Benchmark for FeC2N4H2 (Pnnm)

Volume. Calculations give 10.37 Å³/atom with r2SCAN+rVV10 and 10.67 Å³/atom with DFT-r2SCAN. In the lab it is 10.84 Å³/atom (293 K, diffraction).